DFT results

Ca2Pd3Bi (R-3m) | PET-OMat-S (machine-learned potential) | bulk modulus 75 GPa
AlFeNi2C (P4/mmm) | r2SCAN meta-GGA (remark: doubtful) | bulk modulus 198 GPa
Fe5Rh3 (Im-3m) | DFT-LDA | bulk modulus 226 GPa
RhAsTe (Pca2_1) | PET-OMAD-S+D3(BJ) (machine-learned potential) | bulk modulus 138 GPa
La5YIn6 (Immm) | DFT (PBEsol) | bulk modulus 56 GPa
RuIr3S8 (R-3) | MACE-MPA-0 (machine-learned potential) | bulk modulus 192 GPa
Pd3Cu (P6_3/mmc) | MACE-MPA-0 (machine-learned potential) | bulk modulus 140 GPa
NaZnHgGaO4 (I-4) | DFT (PBEsol) | bulk modulus 94 GPa
Hf2Zr2Pt3Au (I4mm) | r2SCAN meta-GGA | bulk modulus 135 GPa
TiVO4 (Pmc2_1) | SevenNet-0 (machine-learned potential) | bulk modulus 66 GPa
KAgZrF6 (P312) | PBEsol0 | bulk modulus 22 GPa
InAlPSb (P222_1) | LC-ωPBE | bulk modulus 77 GPa
Zr4PdAu (P4/mmm) | DFT (PBEsol) | bulk modulus 134 GPa
Cs2K2ZnSb2 (R-3m) | SevenNet-0 (machine-learned potential) | bulk modulus 7 GPa
TaV5Si2 (P-4m2) | DFT (PBEsol) | bulk modulus 206 GPa
Al4Zr3O12 (R-3) | SevenNet-l3i5 (machine-learned potential) | bulk modulus 206 GPa
TaWNb2Si4P4 (I4mm) | PET-MAD-S 1.6 (machine-learned potential) | bulk modulus 167 GPa
As2Te3 (C2/m) | PET-MAD-S 1.6+D3(BJ) (machine-learned potential) | bulk modulus 36 GPa; vs lab value: As2Te3 (R-3m): bulk modulus 37 GPa (295 K, synchrotron powder XRD in a diamond anvil cell)
BaMgIn3 (I-4m2) | DFT (PBEsol) | bulk modulus 40 GPa
Li2Al2SeS3 (C2) | PET-MAD-S 1.6 (machine-learned potential) | bulk modulus 45 GPa
Y2ZrSb3 (I4/mmm) | DFT (PBEsol) | bulk modulus 76 GPa
Zr2Nb2C3 (R-3m) | MACE-MPA-0 (machine-learned potential) | bulk modulus 197 GPa
Ag2Cu7 (I4/mmm) | MACE-MPA-0 (machine-learned potential) | bulk modulus 115 GPa
WMo2AlN4 (P3m1) | DFT (PBEsol) | bulk modulus 264 GPa